Formula	Space group	Case	Method	Remark	Result	experiment
Ba₂InGaO₅	Ima2	-	DSH	-	computed band gap 4.24 eV	-
InGaAlP₃	P6₃mc	-	r²SCAN	doubtful: two programs disagree under PBEsol	formation energy -0.51 eV per atom	-
Ta₂Al₃In	Fmmm	-	r²SCAN	-	density of states within about 0.2 eV of the Fermi level 0.526 states/eV per atom	-
Nb₂Ru	I4/mcm	-	HSE	-	density of states within about 0.2 eV of the Fermi level 0.692 states/eV per atom	-
Ca₂Pt₃Ag	R3̄m	-	optB86b-vdW	-	volume 19.2 Å³ per atom	-
CuPt	P4/mmm	-	EAM (force field)	-	volume 12.8 Å³ per atom	-
Li₂AuAs	Cmcm	-	r²SCAN	-	volume 17.6 Å³ per atom	-
LaSc₃Se₄O₄	C2	-	GGA-PBEsol	doubtful: the cell and its end members may not have kept one structure	energy of mixing from ScSeO and LaSeO in the Cmce structure 26.53 meV/atom	-
KCuI₂	I4̄2d	-	HSE	-	computed band gap 2.83 eV	-
PbCd5Te2S4	P1	-	r²SCAN	-	longitudinal speed of sound in a polycrystal 3.163 km/s; transverse speed of sound in a polycrystal 1.364 km/s; elastic Debye temperature 148.3 K	-
Ti₄NbCo₃	P4/mmm	-	r²SCAN+rVV10	-	magnetic moment 0.32 μB per atom	-
La₂NiSi	R3m	-	r²SCAN	-	phonon-limited resistivity at 300 K 124.6 μΩ cm	-
ZnIn₂S₂Se₂	P1	-	PBEsol+D3	-	hole mass (harmonic mean over directions) 0.271 m_e	-
FeCo₄	R3̄m	-	DFT-LDA	-	density of states within about 0.2 eV of the Fermi level 1.260 states/eV per atom; spin polarisation near the Fermi level -54.86 %; largest spin moment on one atom 2.275 μB	-
MgHgO2	R-3m	-	r²SCAN	-	hole mass (harmonic mean over directions) 1.345 m_e	-
LiI	P3̄m1	uniaxial strain ε = +1% along [11̄00]	PET-OMat-S+D3(BJ) (machine-learned potential)	without LO-TO splitting	highest zone-center phonon 308 cm⁻¹	LiI (Fm-3m): highest zone-centre phonon = 144 cm⁻¹ (film, far-infrared transmission)